Calculated properties

Task: estimate the r²SCAN result for Fe<sub>2</sub>MgPd<sub>9</sub> (P4/mmm, tetragonal).
Answer: volume 15 Å³ per atom

Q: What does r2SCAN+U give for CoV<sub>2</sub>O<sub>6</sub>·2H<sub>2</sub>O (Pnma, orthorhombic)?
A: The volume is 12 Å³ per atom.
In the lab, CoV2O6·2H2O (Pnma) shows a volume of 11.75 Å³/atom (293 K, diffraction).

Q: What does r2SCAN+rVV10 give for P<sub>2</sub>S<sub>7</sub>SmTl<sub>2</sub> (C2/c, monoclinic)?
A: The volume is 25 Å³ per atom.

Q: What does r2SCAN+U give for O<sub>6</sub>PuRa<sub>2</sub>Sc (Fm-3m, cubic)?
A: The volume is 16 Å³ per atom.

Q: What does r2SCAN+rVV10 give for Al<sub>2</sub>S<sub>3</sub> (Cmc2<sub>1</sub>, orthorhombic)?
A: The volume is 20 Å³ per atom.

Task: estimate the r2SCAN+rVV10 result for RbTl2TaTe4 (I222).
Answer: volume 40 Å³ per atom

Q: What does r2SCAN+rVV10 give for C<sub>11</sub>H<sub>16</sub>O<sub>3</sub> (C222<sub>1</sub>, orthorhombic)?
A: The volume is 8 Å³ per atom.

Task: estimate the r2SCAN+U result for Cl<sub>6</sub>PbPu (R-3, rhombohedral).
Answer: volume 31 Å³ per atom

Task: estimate the r²SCAN result for C<sub>2</sub>Hf<sub>4</sub>SbZn (P-6m2, hexagonal).
Answer: volume 17 Å³ per atom

Q: What does r2SCAN+U give for Al<sub>6</sub>B<sub>2</sub>FeMgO<sub>18</sub>Si<sub>2</sub> (Pmc2<sub>1</sub>, orthorhombic)?
A: The volume is 11 Å³ per atom.

Q: What does r²SCAN give for La<sub>3</sub>Sn<sub>4</sub> (Cmcm, orthorhombic)?
A: The volume is 31 Å³ per atom.

Task: estimate the r2SCAN+U result for CeYCl5 (P21/m).
Answer: volume 26 Å³ per atom

Q: What does r2SCAN+rVV10 give for BaCuP (Cmcm)?
A: The volume is 28 Å³ per atom.

Task: estimate the r2SCAN+rVV10 result for Mo<sub>3</sub>S<sub>6</sub>Se<sub>2</sub>Ta (Pmm2, orthorhombic).
Answer: volume 19 Å³ per atom

Task: estimate the r²SCAN result for CoNiTiZn (F-43m, cubic).
Answer: volume 12 Å³ per atom

Q: What does r²SCAN give for PdPtY<sub>2</sub> (P4/mmm, tetragonal)?
A: The volume is 21 Å³ per atom.

Q: What does r²SCAN give for AcN<sub>4</sub>NpSr<sub>2</sub> (P2/m, monoclinic)?
A: The volume is 18 Å³ per atom.

Task: estimate the r2SCAN+rVV10 result for GaIrSe<sub>3</sub> (P2<sub>1</sub>/m, monoclinic).
Answer: volume 23 Å³ per atom

Q: What does r2SCAN+rVV10 give for C20H12N4S4 (P-1)?
A: The volume is 12 Å³ per atom.

Q: What does r²SCAN give for Au<sub>6</sub>Mg<sub>5</sub>Pt (Immm, orthorhombic)?
A: The volume is 17 Å³ per atom.

Task: estimate the r2SCAN+rVV10 result for CaSb6S8I4 (P-1).
Answer: volume 30 Å³ per atom

Q: What does r2SCAN+rVV10 give for C<sub>8</sub>H<sub>20</sub>Ga<sub>2</sub>O<sub>2</sub> (P-1, triclinic)?
A: The volume is 9 Å³ per atom.

Q: What does r²SCAN give for Ru<sub>2</sub>Ti<sub>3</sub>V (P4/mmm, tetragonal)?
A: The volume is 15 Å³ per atom.

Task: estimate the r2SCAN+U+rVV10 result for CrF<sub>6</sub>In<sub>2</sub> (C2/m, monoclinic).
Answer: volume 14 Å³ per atom